## Ni2Ge in P63/mmc, #194, ε_[11-20] = +0.8%, uniaxial
PBEsol results
volume per atom: 11.4 Å³/atom

## Zr3Ni3Al2Ga in Amm2
PBEsol results
volume per atom: 15.5 Å³/atom

## Nb2HfP in Cmcm, #63, external pressure of 5 GPa
BEEF-vdW results
volume per atom: 17.0 Å³/atom

## C8H10P2 in P21/c
r²SCAN+D3(BJ) results
remark: doubtful: two programs disagree under rVV10
volume per atom: 11.0 Å³/atom

## BaAs3 in C2/m, -1% uniaxial strain along [001]
PBEsol results
volume per atom: 26.5 Å³/atom

## As4Te3 in R-3m, #166
PBEsol results
volume per atom: 24.9 Å³/atom

## C20H14F4O4 in P-1, at 1 GPa
r²SCAN+D3(BJ) results
volume per atom: 9.2 Å³/atom
measured: C20H14F4O4 (P-1) at ambient pressure: volume 10.56 Å³/atom (203 K, diffraction)

## Al2W in I4/mmm, #139
r²SCAN results
volume per atom: 15.2 Å³/atom

## Hg4CdMgS6 in Cm, #8
HSE06 results
volume per atom: 25.4 Å³/atom

## ordered Rb0.5K0.5Cu2Cl2I in Pm, #6, biaxially strained by +3% in the (100) plane
HSE06 results
volume per atom: 28.8 Å³/atom

## VNbAl2O8 in Pmma, #51, biaxially strained by +2.4% in the (001) plane
r²SCAN results
volume per atom: 11.6 Å³/atom

## InSbSe2 in P4/mmm
GAM results
volume per atom: 28.8 Å³/atom

## Th4N2Bi2SO in C222, #21, biaxially strained by +1.5% in the (100) plane
r²SCAN results
volume per atom: 24.0 Å³/atom

## GaIn3N3As in P3m1
PBEsol results
volume per atom: 17.0 Å³/atom

## PdSn in Pnma, -0.8% uniaxial strain along [010]
PET-MAD-S 1.6 (machine-learned potential) results
volume per atom: 19.5 Å³/atom
measured: unstrained PdSn (Pnma): volume 18.74 Å³/atom (diffraction)

## Cu6V2S4TeSe3 in Cm, +0.5% biaxial strain in the (001) plane
r²SCAN results
volume per atom: 21.1 Å³/atom

## InPt6Pd2 in Imm2, #44
r²SCAN results
volume per atom: 15.6 Å³/atom

## Re3Ta4 in I4/mmm, #139
PET-OMat-S (machine-learned potential) results
volume per atom: 16.7 Å³/atom

## TaMoSi2C4 in P3m1, at 6 GPa
SevenNet-0 (machine-learned potential) results
volume per atom: 11.6 Å³/atom

## LaAs2O4I in P4/mmm, #123
PBEsol results
volume per atom: 16.1 Å³/atom

## ordered Sr2Zn0.5Cd0.5Si2OS6 in P-4, #81, ε_[100] = +3%, uniaxial
r²SCAN+D3(BJ)-ATM results
volume per atom: 22.9 Å³/atom

## Mo2V7 in C2/m, #12, external pressure of 6 GPa
PET-OMat-S (machine-learned potential) results
volume per atom: 13.5 Å³/atom

## NiAs-type TiS
LAK results
volume per atom: 15.3 Å³/atom
measured: volume 15.18 Å³/atom (diffraction)

## Ni2Co3 in P4/mmm, #123, biaxially strained by +0.75% in the (110) plane
PBEsol results
volume per atom: 10.5 Å³/atom